Calculated properties

Compound & Symmetry & Case & observed & Theory & Volume [Å³ per atom] \\
\hline
Zr4CdAl2 & Cmmm & - & - & r2SCAN meta-GGA & 20.2 \\
Sc₂MnGa₆ & Fm3̄m, no. 225 & - & - & GGA-PBE & 17.4 \\
half-Heusler NbRhSn & - & - & volume 19.21 Å³/atom (diffraction) & r2SCAN meta-GGA & 19.5 \\
CaAu₂Al₂ & P4/nmm, no. 129 & - & - & r2SCAN meta-GGA & 20.1 \\
Ce₂Re₃Si₅ & P4/mnc, no. 128 & - & - & r2SCAN meta-GGA & 17.0 \\
Rb₂PtAu₂ & Immm, no. 71 & - & - & r2SCAN meta-GGA & 27.7 \\
Sr₂SnS₄ & Ama2, no. 40 & - & volume 26.61 Å³/atom (diffraction) & r2SCAN meta-GGA & 27.3 \\
Sc3RhPt2Al3 & P-62m & - & - & r2SCAN meta-GGA & 17.3 \\
Ti₂O₂F & C2/c, no. 15 & - & - & r2SCAN+U & 11.6 \\
Na₂Zn(C₂O₄)₂ & P1̄, no. 2 & - & - & HSE06 hybrid DFT & 13.5 \\
Ba(ClO₃)₂ & Fdd2, no. 43 & - & - & r2SCAN meta-GGA & 17.0 \\
IrSiAs & Pmn21 & - & - & r2SCAN meta-GGA & 16.3 \\
Yb₂ZrS₄ & I4/mmm, no. 139 & - & - & r2SCAN meta-GGA & 22.5 \\
RbMnCoAs₂ & P4/mmm, no. 123 & - & - & r2SCAN meta-GGA & 22.4 \\
CsScO₂ & P6₃/mmc, no. 194 & spin polarization neglected & - & GGA-PBE & 16.4 \\
Cu2PdCl4 & P-1 & - & - & HSEsol & 20.5 \\
CaPtCd2 & Cmcm & - & - & r2SCAN meta-GGA & 22.2 \\
Sr₂Pt & Pnnm, no. 58 & - & - & GGA-PBE & 38.1 \\
La₂Co₃ & Cmce, no. 64 & - & volume 19.59 Å³/atom (diffraction) & GGA-PBE & 19.3 \\
NaClF₂ & C2/m, no. 12 & - & - & r2SCAN meta-GGA & 16.1 \\
Mn2Fe3VO8 & C2/m & - & - & r2SCAN+U & 11.0 \\
CsAlF₃ & I4mm, no. 107 & - & - & r2SCAN meta-GGA & 19.9 \\
CsLaYCl₇ & Cmcm, no. 63 & - & - & r2SCAN+rVV10 & 28.5 \\
Sc3Cu4Si4 & Immm & - & - & GGA-PBEsol & 14.6 \\
TlLuSe₂ & P6₃/mmc, no. 194 & - & - & r2SCAN+rVV10 & 27.4 \\
Na₃VO₄ & I4̄3m, no. 217 & - & - & r2SCAN meta-GGA & 12.5 \\
Ca9FeO10 & R-3m & - & - & r2SCAN+U & 13.3 \\
SrCdHf₂O₆ & R3, no. 146 & - & - & r2SCAN+rVV10 & 13.8 \\
BaSb & P6₃/mmc, no. 194 & - & - & r2SCAN+rVV10 & 42.1 \\
V₃BC & P2₁/m, no. 11 & - & - & r2SCAN meta-GGA & 10.1 \\
Cs₆SnI₂ & Fm3̄m, no. 225 & - & - & GGA-PBE & 73.7 \\
TlCa₂TaO₆ & P2₁/c, no. 14 & - & - & r2SCAN+rVV10 & 12.8 \\